DFT results

Q: What does PET-OMat-S (machine-learned potential) give for kyawthuite (BiSbO4) (C2/c) (-1% biaxial strain in the (001) plane)?
A: The volume is 13.7 Å³ per atom.
Experimentally, unstrained BiSbO4 (C2/c) has a volume of 12.86 Å³/atom (293 K, diffraction).

Q: What does DFT (PBEsol) give for Ti2S (P-3m1, no. 164)?
A: The formation energy is -1.03 eV per atom.

Q: What does PET-OMAD-S+D3(BJ) (machine-learned potential) give for InGa3Se2S2 (P3m1)?
A: The shear modulus (Hill average) is 21.98 GPa, the Young's modulus (Hill average) is 55.57 GPa, the elastic constant C11 is 95.65 GPa, the elastic constant C12 is 30.12 GPa, the elastic constant C13 is 14.92 GPa and the elastic constant C33 is 57.79 GPa.

Task: estimate the DFT (PBEsol) result for Ni3Zn3GaSb (Amm2).
Answer: volume 13.4 Å³ per atom

Task: estimate the DFT (PBE) result for Fe4Ir2PtNi (C2/m).
Answer: magnetic moment 1.45 μB per atom

Q: What does DFT-LDA give for Cd3Mg4O7 (Imm2) (-1% uniaxial strain along [010])?
A: The hole mass (harmonic mean over directions) is 1.303 m_e, the energy relative to the unstrained cell is 0.400 meV/atom and the uniaxial stress, positive in tension is -0.972 GPa.

Q: What does DFT (PBEsol) give for Sr2SbCl (P3m1, no. 156) (same cell size and shape as Ca2SbCl)?
A: The calculated band gap is 1.11 eV.

Task: estimate the HSE06@PBE result for alpha-Mg2SiO4 (at 4.5 gigapascals).
Answer: calculated smallest direct gap 6.871 eV
In the lab, Mg2SiO4 (forsterite, Pnma) at ambient pressure shows a band gap of 8.4 eV (single crystal).

Q: What does r2SCAN meta-GGA give for Ti2ZrNbGe2Si6 (C222, no. 21) (+1.6% (010) biaxial strain)?
A: The density of states within about 0.4 eV of the Fermi level is 0.284 states/eV per atom and the mean in-plane stress, positive in tension is 4.484 GPa.

Q: What does WC give for Pb3SSe2 (P-3m1, no. 164) (remark: doubtful: the gap is so narrow that the bands may be crossed or inverted)?
A: The calculated smallest direct gap is 0.118 eV.

Q: What does PBE+D3(BJ) give for Bi3SbTe6 (R3m, no. 160) (+2% (0001) biaxial strain)?
A: The energy relative to the unstrained cell is 5.085 meV/atom and the mean in-plane stress, positive in tension is 1.226 GPa.

Task: estimate the PET-OMat-S (machine-learned potential) result for Li2ZnMnO4 (P-6m2).
Answer: lowest optical phonon at the zone centre (negative if imaginary) 105.2 cm⁻¹

Task: estimate the r2SCAN meta-GGA result for Cd4Hg2SeSTe4 (C2).
Answer: volume 32.6 Å³ per atom

Task: estimate the MACE-MPA-0 (machine-learned potential) result for GaSe (P63/mmc, no. 194) (remark: doubtful: it includes the strain energy of another functional's geometry).
Answer: energy relative to the R3m structure 260.9 meV/atom

Q: What does PET-OMat-S+D3(BJ) (machine-learned potential) give for Cd5Se4Te (I-4m2, no. 119) (remark: without LO-TO splitting)?
A: The highest zone-center phonon is 191 cm⁻¹.

Task: estimate the r2SCAN meta-GGA result for TiGe2TaO6 (Fm-3m, no. 225).
Answer: density of states within about 0.2 eV of the Fermi level 0.442 states/eV per atom

Task: estimate the DFT (PBEsol) result for HfTiGe2 (Pmma) (+2.4% biaxial strain in the (001) plane).
Answer: density of states within about 0.2 eV of the Fermi level 0.495 states/eV per atom and mean in-plane stress, positive in tension 4.389 GPa

Q: What does PET-OMAD-S (machine-learned potential) give for Mg2PbSnS4 (Cmmm, no. 65)?
A: The lowest optical phonon at the zone centre (negative if imaginary) is 11.48 cm⁻¹.

Q: What does DFT (PBEsol) give for LaNbO4 (Pmn21, no. 31)?
A: The formation energy is -2.99 eV per atom.

Task: estimate the DFT-LDA result for AlSb (+1.5% (001) biaxial strain).
Answer: density 4.231 g/cm³, mean distance to the nearest neighbour 2.667 Å, shortest distance from Al to its first shell of neighbours 2.667 Å, longest distance from Al to its first shell of neighbours 2.667 Å and strain normal to the (001) plane -1.527 %
As measured, unstrained AlSb (cubic, F-43m) has a density of 4.26 g/cm³ (298 K).

Task: estimate the DFT (PBE) result for Lu5Fe2B7 (Cmmm, no. 65).
Answer: formation energy -0.13 eV per atom

Q: What does r2SCAN meta-GGA give for KRbInAgCl6 (F-43m, no. 216) (remark: doubtful)?
A: The hole mass (harmonic mean over directions) is 0.682 m_e.

Q: What does HSE06@PBE give for Mg2GeSnN4 (Pc, no. 7) (+2% biaxial strain parallel to (001), zero out-of-plane strain)?
A: The calculated smallest direct gap is 2.525 eV.

Task: estimate the DFT (PBEsol) result for Y2ScGaN4 (Cm, no. 8) (same cell size and shape as Y2ScInN4) (remark: doubtful: a control may not isolate what it is meant to, or may not be quite as described).
Answer: calculated band gap 0.79 eV